| crystal | space group | case | theory | volume [Å³/atom] | experiment |
|---|---|---|---|---|---|
| monoclinic GdGeO | C2/m | - | HSE06 | 18.4 | - |
| YHfSb | P4/nmm | - | vdW-DF3-opt1 | 24.4 | - |
| cubic NbAlSr₂O₆ | Fm-3m | uniaxial strain ε = +4.5% along [111] | PET-MAD-S 1.6+D3(BJ) (machine-learned potential) | 12.0 | - |
| LaCuSnS3 | P21/m | -2% biaxial strain in the (001) plane | vdW-DF-cx | 22.3 | - |
| orthorhombic IrRuY | Imma | +3% biaxial strain parallel to (001) | PET-OMAD-S (machine-learned potential) | 17.7 | - |
| LiAlO2 | I-42d | - | MACE-MPA-0 (machine-learned potential) | 10.5 | LiAlO2 (P41212): volume = 10.43 Å³/atom (345 K, diffraction) |
| trigonal TaHf₂C₃ | P-3m1 | - | PET-OMat-S (machine-learned potential) | 12.0 | - |
| SrSnHgO2Br2 | Cm | - | PBEsol | 22.3 | - |
| orthorhombic Mo₄CoNb | Cmm2 | +2.4% biaxial strain parallel to (001) | HSE06 | 15.2 | - |
| SrMgTi2SnO8 | Cm | - | r²SCAN | 12.6 | - |
| rhombohedral InKC₂O₆ | R-3 | -0.8% biaxial strain parallel to (0001) | PET-MAD-S 1.6 (machine-learned potential) | 13.1 | - |
| ScTa2Ru3 | P4/mmm | - | PBEsol | 15.6 | - |